DFT results

MoCrO₃ [No. 148] by r2SCAN+U → bulk modulus B 214 GPa
TiGaIn₃Fe₆MnO₁₈ [No. 34] by r2SCAN+U → bulk modulus B 187 GPa
VSbO3 [Pnma] by r2SCAN+U → bulk modulus B 156 GPa
NaBaCd₂GeBi [No. 11] by r2SCAN+rVV10 → bulk modulus B 39 GPa
AgHg2InTe4 [I-42m] by r2SCAN+rVV10 → bulk modulus B 44 GPa
V33Cr3B16As6 [C2] by r2SCAN meta-GGA → bulk modulus B 244 GPa
Sn₄Pd₄CoZr₄ [No. 215] by r2SCAN+rVV10 → bulk modulus B 137 GPa
Zr₃Y₄O₁₂ [No. 2] by r2SCAN meta-GGA → bulk modulus B 169 GPa
Al₂Si₂O₉H₄ [No. 9] by r2SCAN+rVV10 → bulk modulus B 56 GPa; vs experiment: Al2Si2O9H4 (kaolinite, P1): bulk modulus 47.9 GPa
AgK₅O₂S [No. 123] by r2SCAN+rVV10 → bulk modulus B 29 GPa
HfSrAs₂ [No. 166] by r2SCAN meta-GGA → bulk modulus B 74 GPa
WTi₅ [No. 65] by r2SCAN meta-GGA → bulk modulus B 125 GPa
ZrAl₄Mg₂SiN₈ [No. 6] by r2SCAN meta-GGA → bulk modulus B 193 GPa
Co₃F₁₀ [No. 4] by r2SCAN+U → bulk modulus B 23 GPa
Ti₄Fe₄La₈SiAs₃N₁₂ [No. 99] by r2SCAN meta-GGA → bulk modulus B 112 GPa
MnGe [P63/mmc] by r2SCAN meta-GGA → bulk modulus B 94 GPa; vs experiment: MnGe (cubic B20, P213): bulk modulus 106 GPa (powder, neutron diffraction under pressure)